First-principles data

Crystal; Symmetry; System; Functional; Mean atomic volume [Å³/atom]; observed
hexagonal Ba₃ZrRu₂O₉; P6₃/mmc; ε_biax = -2.4% in the (0001) plane; GGA-PBEsol; 13; unstrained Ba3ZrRu2O9 (P63/mmc): volume 13.76 Å³/atom (diffraction)
monoclinic TaW₃Mo₂; Cm; uniaxially strained by -3% along [010]; CHGNet 0.3.0 (machine-learned potential); 16; -
monoclinic MgZn₃O₄; Cm; ε_biax = -3% in the (100) plane; PET-OMAD-S (machine-learned potential); 11; -
CuAu-ordered InGaSb₂; P4̄m2; -; GGA-PBEsol; 32; -
monoclinic SnSiO₄; P2₁; -; GGA-PBEsol; 18; -
rock-salt germanium(II) sulfide; Fm3̄m; -; rev-vdW-DF2; 20; GeS (Pnma): volume 20.48 Å³/atom (diffraction)
orthorhombic TiTaO₄; Cmmm; ε_biax = +0.5% in the (100) plane; SevenNet-0 (machine-learned potential); 12; -
rhombohedral InAlB₂N₄; R3m; -; PET-MAD-S 1.6 (machine-learned potential); 9; -
orthorhombic osmium diselenide (OsSe₂); Pnnm; -; GGA-PBEsol; 18; OsSe2 (Pa-3): volume 17.52 Å³/atom (diffraction)
spinel cadmium aluminum oxide; -; -; SevenNet-l3i5 (machine-learned potential); 11; -
tetragonal La₃Ti₂N₃O₄; I4̄m2; -; MACE-MPA-0 (machine-learned potential); 13; -
orthorhombic ZrTi₄N₅; Immm; at a pressure of 6 GPa; GFN1-xTB (tight binding); 9; -